chalcopyrite magnesium germanium arsenide; r2SCAN+rVV10; net magnetic moment 0.00 μB/atom
zinc-blende GeC (F-43m); DFT (r2SCAN); net magnetic moment 0.00 μB/atom
CrMo4O15 (Cm); r2SCAN+rVV10; net magnetic moment 0.00 μB/atom
MgNiO₄Zr (No. 91); r2SCAN+U; net magnetic moment 0.00 μB/atom
Ni3Ta7O19 (P63/m); DFT (r2SCAN) (remark: the magnetic order is undecided); net magnetic moment 0.10 μB/atom
CoSbO3 (R-3); r2SCAN+U+rVV10; net magnetic moment 0.00 μB/atom
cupric oxide (No. 15); r2SCAN+U+rVV10; net magnetic moment 0.00 μB/atom
Cu3V2O8 (P21/c); r2SCAN+U; net magnetic moment 0.00 μB/atom
Be₃₆C₂₈Mg₂Ta₉ (No. 123); DFT (r2SCAN); net magnetic moment 0.00 μB/atom
N₅Ni₂Th₇ (No. 65); DFT (r2SCAN); net magnetic moment 0.00 μB/atom
C₂CoLiY₂ (No. 136); DFT (r2SCAN); net magnetic moment 0.32 μB/atom
BaMnO₂ (No. 152); r2SCAN+U; net magnetic moment 0.00 μB/atom
Cs(N2O3)(NO3) (P1); DFT (r2SCAN); net magnetic moment 0.00 μB/atom
NaO₃Ru (No. 148); hybrid DFT (HSE06); net magnetic moment 0.00 μB/atom
CeGe₂Ti (No. 63); DFT (r2SCAN) (remark: the magnetic order is undecided); net magnetic moment 0.15 μB/atom
AgBiCs₂ (No. 63); DFT (r2SCAN); net magnetic moment 0.00 μB/atom
MnPdPt (Pm); DFT (r2SCAN); net magnetic moment 0.00 μB/atom
C₂HfO₅ (No. 119); r2SCAN+rVV10; net magnetic moment 0.00 μB/atom
GeSc₆ (No. 176); DFT (r2SCAN) (remark: the magnetic order is undecided); net magnetic moment 0.21 μB/atom
FeNi₃Te₈V₄ (No. 6); r2SCAN+rVV10 (remark: the magnetic order is undecided); net magnetic moment 0.00 μB/atom
HfMnP (No. 62); revTPSS; net magnetic moment 0.64 μB/atom; vs experiment: saturation moment per atom 0.6667 μB (orthorhombic TiNiSi-type, 2 K, magnetometry)
N₃VW (No. 29); r2SCAN+rVV10; net magnetic moment 0.00 μB/atom
Sb₂Se₇V (No. 12); r2SCAN+rVV10 (remark: the magnetic order is undecided); net magnetic moment 0.00 μB/atom
GaNb3N6 (Cm); DFT (r2SCAN); net magnetic moment 0.00 μB/atom
lithium indium diselenide (No. 33); hybrid DFT (HSE06); net magnetic moment 0.00 μB/atom
NaO₆RuSrTi (No. 82); DFT (r2SCAN); net magnetic moment 0.00 μB/atom
perovskite CrInO₃; r2SCAN+U; net magnetic moment 0.00 μB/atom
N₄Si₂Zr (No. 4); DFT (r2SCAN); net magnetic moment 0.00 μB/atom
Co₃Ga₃Zn (No. 107); DFT (r2SCAN) (remark: the magnetic order is undecided); net magnetic moment 0.00 μB/atom
Cu₃O₂ (No. 65); r2SCAN+U; net magnetic moment 0.00 μB/atom
Cu₈Ga₃Ti₅ (No. 221); DFT (PBEsol); net magnetic moment 0.12 μB/atom
Mn₃MoN₄ (No. 166); DFT (r2SCAN); net magnetic moment 0.00 μB/atom